DFT results

PBEsol+D3(BJ) predicts that AlGaP₂ in P3m1 has an average high-frequency dielectric constant of 9.454. As measured, VN (Fm-3m) has a shear modulus of 159 GPa (isotropic average) and a Young's modulus of 357 GPa (NaCl type). As measured, VN (Fm-3m) has a Poisson's ratio of 0.256 (film, VRH average of measured elastic constants). As measured, VN (cubic, Fm-3m) has a C12 of 121 GPa (epitaxial single-crystal film on MgO(001), 1.2 um thick, SAW velocity directional variation) and a C44 of 138 GPa (epitaxial single-crystal film on MgO(001), 1.2 um thick, SAW velocity directional variation). PBE gives rock salt VN a density of states within about 0.2 eV of the Fermi energy of 0.850 states/eV per atom, a shear modulus (VRH average) of 161.4 GPa, a polycrystalline Young's modulus (Hill) of 413.8 GPa, an elastic stiffness c12 of 164.2 GPa, an elastic stiffness c44 of 128.0 GPa and a ν_VRH of 0.282. LDA (VWN) gives In₄AuNi₇ in P-6m2 a density of states within about 0.4 eV of the Fermi energy of 0.675 states/eV per atom. rigid-ion Morse (force field) predicts that tetragonal SrTiO3 in I4/mcm (-3.6% biaxial strain in the (001) plane) (remark: doubtful) has a strain energy per atom of 28.34 meV per atom and an average in-plane normal stress (+ tensile, − compressive) of -11.12 GPa. Experiment gives GaSe (phase not stated) an electronic permittivity of 7 (single crystal, optical dielectric constant). PBE+D3(BJ) gives delta-GaSe in P63mc (remark: doubtful) an average high-frequency dielectric constant of 7.899. r²SCAN gives Cu₇InO₄ in C2/m a CBM effective mass of 0.19 m0. PBEsol gives SnGaMn₆ in P-6m2 (uniaxially strained by +0.8% along [0001]) a net magnetization of 1.07 Bohr magnetons per atom. In the lab, unstrained La (Fm-3m) shows a volume of 37.03 Å³/atom (diffraction). PBEsol gives hexagonal close-packed La (biaxially strained by +0.8% in the (0001) plane) an atomic volume of 35.2 Å3/atom. revPBE predicts that SnSiO4 in P321 has a theoretical Eg^dir of 2.396 eV. PBE+D3(BJ) predicts that WNbS₂Se₂ in P-6m2 (under an applied pressure of 2 GPa) has a cell length a of 3.253 angstrom, a c-axis lattice parameter of 12.15 angstrom, a D_calc of 7.441 g/cm3 and an average nearest-neighbor distance of 2.493 angstrom. RPBE+SOC gives Sn₄Ge₃ in C2/m (under an applied pressure of 4 GPa) (remark: doubtful) a density of states within about 0.2 eV of the Fermi energy of 0.465 states/eV per atom. r²SCAN predicts that SnIn₂AgAu₄ in Pmm2 (uniaxially strained by -2.25% along [100]) has a density of states within about 0.2 eV of the Fermi energy of 0.314 states/eV per atom, a strain energy per atom of 1.185 meV per atom and a longitudinal stress in uniaxial tension (+) or compression (−) of -0.666 GPa.